Simulation summary

When GaVNi$_{2}$ (space group Fm-3m) is calculated with r2SCAN meta-GGA, the K$_{0}$ is 206 GPa.
We ran r2SCAN+U on MnLi$_{3}$SbO$_{6}$ (space group C2) and found that its total magnetic moment per atom is 0.00 μB per atom.
We ran r2SCAN meta-GGA on a (11-29)-oriented Ni$_{3}$MgH$_{6}$ surface (space group R3) (NSP calculation) and found that its γ$_{surf}$ is 0.76 J m⁻².
We ran r2SCAN meta-GGA on a (221)-oriented L12 Rh$_{3}$Ta surface (space group Pm-3m) and found that its workfunction is 4.53 eV.
We ran r2SCAN meta-GGA on CrScGe$_{2}$ (space group Pbam) and found that its ρ$_{calc}$ is 6.02 g/cc, its energy above the convex hull of competing phases is -26 meV per atom, its cohesive energy is 4.33 eV/atom and its total DOS at the Fermi energy is 0.37 per eV per atom.
When BiNa$_{3}$O$_{4}$ (space group P2/c) is calculated with HSE06, with r2SCAN's spin-orbit correction, the calculated band-gap energy (E$_{g}$) in the PV cell is 2.61 eV. Measurements on it find a band gap of 2.61 eV (monoclinic, powder).
We ran r2SCAN meta-GGA on Nb$_{2}$LiO$_{5}$ (space group P-1) and found that its ΔE$_{f}$ is -2.79 eV/atom.
When GaCuGeS$_{4}$ (space group I-4) is calculated with r2SCAN meta-GGA, the elastic shear modulus is 34 GPa and the Young's modulus (Y) is 83 GPa.
When Ga$_{3}$Pd$_{2}$Pr (space group P6/mmm) is calculated with DFT (PBEsol), the ρ$_{calc}$ is 8.82 g/cc, the energy above the convex hull of competing phases is 17 meV per atom and the total DOS at the Fermi energy is 0.38 per eV per atom.
We ran r2SCAN meta-GGA on PdMg$_{3}$Y (space group P2$_{1}$/m) and found that its K$_{0}$ is 54 GPa.
When magnesium cyanamide (space group R-3m) is calculated with HSE06 hybrid DFT, the HSE06-calculated position of the strongest infrared absorption line is 2155 cm^-1, the band strength A of the most intense infrared absorption with the HSE06 hybrid functional is 2715 km/mol per formula unit, the ΣI_IR/V (all modes, HSE06) is 96.19 km/mol per Å³, the HSE06 intensity of the strongest IR band as a share of the total IR intensity is 65 % and the frequency of the highest optical mode at Γ calculated with the HSE06 hybrid functional, neglecting LO–TO splitting is 2155 cm^-1.
When a (100)-oriented TlSeS surface (space group C2/c) is calculated with r2SCAN+rVV10, the valence band maximum below the vacuum level is 4.96 eV.
When Fe3Ni4Ga (space group I4/mmm) is calculated with r2SCAN+DMFT at 600 K with a fixed double counting, the relative DMFT spectral weight of the magnetic ions at the poorer gap edge (taken as 0 for no gap or a gap set by a wide band) is 0.00 %.
When CuCaSrGe$_{3}$ (space group Fmmm) is calculated with r2SCAN meta-GGA, the ΔE$_{f}$ is -0.60 eV/atom.
We ran r2SCAN meta-GGA on Ag$_{6}$SiF$_{12}$ (space group P-1) and found that its ρ$_{calc}$ is 5.56 g/cc, its energy above the convex hull of competing phases is 13 meV per atom and its cohesive energy is 3.51 eV/atom.
When a (101)-oriented PdCuS$_{2}$ surface (space group P4$_{2}$/mmc) is calculated with r2SCAN meta-GGA, the γ$_{surf}$ is 0.60 J m⁻².
When Ba$_{2}$PBr (space group R-3m) is calculated with HSE06 hybrid DFT, the calculated E$_{g}$ (direct) is 1.88 eV.
We ran OFR2 on Al$_{6}$Fe (space group Cmcm) and found that its cell volume per atom is 14.6 Å^3/atom.
When antifluorite lithium sulfide is calculated with the RPA on formation and cohesion (on r2SCAN's orbitals), the E$_{coh}$ (RPA) is 3.41 eV/atom and the E$_{f}$ (RPA) is -1.55 eV/atom. In experiments on it, the cohesive energy is 3.59 eV per atom (heats of formation) and the formation enthalpy is -441.4 kJ/mol (298.15 K).
When Sn$_{2}$Rh$_{3}$Ba (space group P6/mmm) is calculated with r2SCAN meta-GGA, the cell volume per atom is 21.1 Å^3/atom.
When SrSi3 (space group I4/mmm) is calculated with the RPA on formation and cohesion (on r2SCAN's orbitals), the E$_{coh}$ (RPA) is 3.86 eV/atom and the E$_{f}$ (RPA) is -0.127 eV/atom.
We ran r2SCANh on CaVO2 (space group R-3m) and found that its ΔE$_{f}$ is -2.86 eV/atom.
We ran r2SCAN+U on 4H-BaMnO3 (space group P63/mmc) and found that its ρ$_{calc}$ is 6.26 g/cc and its energy above the convex hull of competing phases is 10 meV per atom. In experiments on BaMnO3 (β, hexagonal, P63/mmc), the density is 6.07 g/cm³ (pycnometry).
We ran r2SCAN meta-GGA on Ta3GaC2 (space group P63/mmc) and found that its cell volume per atom is 13.1 Å^3/atom.